Simulation summary

crystal, space group, case, observed, theory, remark, volume [Å^3/atom]
Y2Ga2Se, R-3m, "(0001) biaxial strain, ε = -3%", -, r2SCAN, -, 21.5
CaCuO2, Pmmn, -, -, PBEsol, -, 11.4
KSnAs, P63mc, -, volume 31.13 Å³/atom (diffraction), PET-MAD-S 1.6 (machine-learned potential), -, 31.4
Hf3PtSe8, P1, -, -, HSE06+D3, -, 24.7
Al5NAs2Bi2, R3m, -, -, rVV10, -, 24.6
CdSiO3, R-3, -, "CdSiO3 (P21/c): volume 12.62 Å³/atom (293 K, diffraction)", SevenNet-0 (machine-learned potential), -, 10.7
Hg3Zn3SSe5, P3m1, "(0001) biaxial strain, ε = +1.2%", -, Stillinger-Weber (force field), -, 25.2
SO2, Aea2, +1.6% uniaxial strain along [100], "unstrained SO2 (Aea2): volume 18.45 Å³/atom (143 K, diffraction)", HSE06+D3, doubtful: two programs disagree under rev-vdW-DF2, 19.1